First-principles data

Compound & Space group & System & Functional & Remark & Result & experiment \\
\hline
WMoGe2Si2 & P4mm, tetragonal & Ga_Ge (next to 1 Mo, 5 Si and 4 W), 12.5% Ga & PBE & - & electronic density of states near the Fermi level (within about 0.4 eV) 0.208 states/eV per atom & - \\
LaAuSn & P6_3mc, hexagonal & under +1.2% of biaxial strain in the (0001) plane & PBE+SOC & - & electronic density of states near the Fermi level (within about 0.4 eV) 0.217 states/eV per atom & - \\
Ru3Pt & P-6m2, hexagonal & Ag_Ru (site 3 of 4), under -1% of biaxial strain in the (0001) plane, 4.17% Ag & PBEsol & - & electronic density of states near the Fermi level (within about 0.4 eV) 1.075 states/eV per atom & - \\
HfNbCN & R3m, rhombohedral & W_Nb, 1 in 7 & PBE & - & electronic density of states near the Fermi level (within about 0.4 eV) 0.320 states/eV per atom & - \\
R8 germanium & - & Si_Ge (site 1 of 2), 1 in 32 & PBE & - & electronic density of states near the Fermi level (within about 0.4 eV) 0.140 states/eV per atom & - \\
V3Sb2 & R-3m, rhombohedral & - & PBEsol & - & electronic density of states near the Fermi level (within about 0.4 eV) 0.809 states/eV per atom & - \\
LuFe2 & Fd-3m & - & revPBE & - & electronic density of states near the Fermi level (within about 0.4 eV) 0.834 states/eV per atom; near-EF spin polarization -3.03 %; largest atomic spin magnetic moment 1.729 Bohr magnetons & ordered moment = 1.69 μB (polycrystal, for Fe, 4.2 K, 57Fe spin-echo NMR) \\
ZrHfCN & R3m, rhombohedral & neutral Zr_Hf, 28-atom cell & PBEsol & - & electronic density of states near the Fermi level (within about 0.4 eV) 0.237 states/eV per atom & - \\
NbWS3Te & P3m1, trigonal & Sb_Te, under +0.8% of biaxial strain in the (0001) plane (on the ordered crystal's own axes), 1 in 4 & rev-vdW-DF2 & doubtful & electronic density of states near the Fermi level (within about 0.4 eV) 0.549 states/eV per atom & - \\
NbWS2Se2 & P3m1 & neutral Se vacancy (next to 3 W), 24-atom cell & vdW-DF-cx & - & electronic density of states near the Fermi level (within about 0.4 eV) 0.451 states/eV per atom & - \\
PdPb2 & I4/mcm, tetragonal & neutral V_Pb, 24-atom cell & PBE & - & electronic density of states near the Fermi level (within about 0.4 eV) 0.475 states/eV per atom & - \\
W2Mo3 & C2/m, monoclinic & neutral V_Mo (site 2 of 2), 25-atom cell & PBEsol & - & electronic density of states near the Fermi level (within about 0.4 eV) 0.578 states/eV per atom & - \\